Calculated properties

Nb<sub>2</sub>WMo<sub>8</sub> [C2/m, #12]
functional: r2SCAN
volume: 16.0 Å³ per atom

C<sub>6</sub>H<sub>14</sub>Cl<sub>3</sub>N<sub>2</sub>NaO<sub>8</sub> [P-1, #2]
functional: r2SCAN+rVV10
volume: 10.4 Å³ per atom
experiment: volume = 10.90 Å³/atom (200 K, diffraction)

CoRhF<sub>6</sub> [P-1, #2]
functional: r2SCAN+U
volume: 12.1 Å³ per atom

BaNbO<sub>2</sub>(AsO<sub>4</sub>) [P2<sub>1</sub>/c, #14]
functional: r2SCAN
volume: 15.6 Å³ per atom